AlGa2N3 (space group I-4m2), ε_[110] = +1.6%, uniaxial / LAK / strain energy per atom: 1.429 meV/atom / uniaxial stress (tension positive): 3.071 GPa
ZnCoRe2 (space group P4mm) / LDA / DOS near EF (about ±0.2 eV): 0.840 states/eV per atom / avg. Fermi velocity vF: 2.531 10⁵ m/s / spin polarization P close to the Fermi level: 0.34 % / largest atomic spin magnetic moment: 0.700 μB
Ga2CaSe2Te2 (space group Cccm) / PBEsol / shear modulus (VRH average): 15.96 GPa / Young's modulus (Voigt–Reuss–Hill average): 41.32 GPa / polycrystalline Poisson's ratio ν (Hill average): 0.294 / vL (polycrystal): 3.275 km s⁻¹ / S-wave velocity of the polycrystalline material: 1.768 km s⁻¹
AlBN2 (space group P-4m2) / r²SCAN / volume per atom: 8.1 Å^3/atom
PbAg2BeTe3Se (space group P1) / PBEsol / volume per atom: 28.6 Å^3/atom
ZnAgAu2 (space group P4/mmm) / MACE-MPA-0 (machine-learned potential) / shear modulus (VRH average): 19.57 GPa / Young's modulus (Voigt–Reuss–Hill average): 55.26 GPa / elastic stiffness constant C11: 113.8 GPa / elastic stiffness constant C12: 95.75 GPa / elastic stiffness constant C13: 101.9 GPa / elastic stiffness constant C33: 114.0 GPa
LiNbO3-type zinc metatitanate / HSE06+BSE / binding energy of the lowest zero-momentum exciton: 0.483 eV / lowest dipole-allowed exciton energy: 4.262 eV / refractive index at 589 nm including excitonic effects: 2.442
ordered ZnS0.5Se0.5 (space group I-42d) / LDA / heat of formation: -0.72 eV atom⁻¹
BeCN2 (space group I-4m2), at 10 GPa / PBEsol / volume per atom: 8.7 Å^3/atom
ordered In0.25Al0.75Sb (space group P-4m2) / PBEsol / volume per atom: 30.6 Å^3/atom
ZrTiPdPtSi2 (space group I212121) / LDA / calculated band gap Eg: 0.97 eV
ordered CuGaS0.5Se1.5 (space group C2) / SevenNet-0 (machine-learned potential) / heat of formation: -0.51 eV atom⁻¹
PbTiO3 (space group P21/m) / HSE06 / volume per atom: 15.6 Å^3/atom; vs expt.: PbTiO3 (P4mm): volume 12.62 Å³/atom (298 K, diffraction)
Al3Pd5 (space group Cmmm) / rVV10 (remark: doubtful: it includes the strain energy of another functional's geometry) / heat of formation: -0.73 eV atom⁻¹
magnesium metagermanate (MgGeO3) (space group Pmma) / r²SCAN+D3(BJ) / volume per atom: 11.1 Å^3/atom; vs expt.: MgGeO3 (C2/c): volume 10.88 Å³/atom (293 K, diffraction)
KAuSe (space group Cmcm) / MS2 / me*: 0.37 m_0
Heusler SnCo2Mn, +3.38% [110]/[001] shear strain / HSE12s (remark: doubtful) / strain energy per atom: 4.776 meV/atom / stress in shear: 2.771 GPa
Ni4HfMg (space group F-43m) / PBEsol / heat of formation: -0.42 eV atom⁻¹
K2AgIrCl6 (space group P-3m1), -0.5% uniaxial strain along [1-100] / Hartree-Fock / volume per atom: 33.8 Å^3/atom
Mo3C2P (space group R32) / r²SCAN / DOS near EF (about ±0.4 eV): 0.282 states/eV per atom / shear modulus (VRH average): 184.0 GPa / Young's modulus (Voigt–Reuss–Hill average): 456.9 GPa / highest Γ-point phonon frequency of the simulation cell: 542.3 cm-1 / formation energy referenced to the P-6m2 phases of MoP and MoC: 207.1 meV/atom / polycrystalline Poisson's ratio ν (Hill average): 0.242
zinc-blende gallium(III) nitride / PBEsol (remark: without LO-TO splitting) / maximum zone-center phonon frequency (no LO-TO splitting): 536 cm-1; vs expt.: highest zone-centre phonon 552 cm⁻¹
TaW3 (space group Pm-3n) / r²SCAN / room-temperature resistivity: 43.7 μΩ cm
RuSr2N2 (space group I4/mmm) / LDA / elastic stiffness constant C44: 33.21 GPa / polycrystalline Poisson's ratio ν (Hill average): 0.312 / vL (polycrystal): 4.869 km s⁻¹ / S-wave velocity of the polycrystalline material: 2.542 km s⁻¹ / elastic Debye temperature θD: 323.3 K
ordered In0.5Ga0.5MoO4 (space group P-3m1) / PET-MAD-S 1.6 (machine-learned potential) / volume per atom: 16.8 Å^3/atom
PdSe2F (space group C222_1) / PBEsol (remark: without LO-TO splitting) / maximum zone-center phonon frequency (no LO-TO splitting): 311 cm-1
ordered Cd0.2Mg0.6Zn0.2S0.4Te0.6 (space group Cm), (001) plane strained biaxially by -0.8% / r²SCAN / a-axis lattice constant: 14.26 angstrom / lattice parameter b: 4.279 angstrom / unit cell dimension c: 10.60 angstrom / calculated density: 4.112 g/cm³ / mean nearest-neighbor separation: 2.524 angstrom / shortest Te–X distance (X in the first shell): 2.648 angstrom
ScRhZn4 (space group F-43m), +2.4% uniaxial strain along [001] / PBEsol / volume per atom: 14.3 Å^3/atom
SnInAlSrO6 (space group R3), (11-20) plane strained biaxially by -2% / PBEsol (remark: without LO-TO splitting) / maximum zone-center phonon frequency (no LO-TO splitting): 601 cm-1
2H-germanium / GFN1-xTB (tight binding) / lowest ω_opt(Γ) (< 0 if imaginary): 48.75 cm-1
CdK4As2 (space group R-3m), P = 6 GPa / PET-MAD-S 1.6 (machine-learned potential) / volume per atom: 30.4 Å^3/atom; vs expt.: CdK4As2 (R-3m) at ambient pressure: volume 38.42 Å³/atom (diffraction)
MgKPCl6 (space group P312), (10-10) plane strained biaxially by +3.6% / HSE06 / calculated band gap Eg: 4.13 eV
MgZnSe2 (space group I-42d) / PBEsol / hole effective mass (harmonic mean over directions): 0.350 m_0 / shear modulus (VRH average): 20.15 GPa / Young's modulus (Voigt–Reuss–Hill average): 53.91 GPa / elastic stiffness constant C11: 72.60 GPa / elastic stiffness constant C12: 46.85 GPa / elastic stiffness constant C13: 47.64 GPa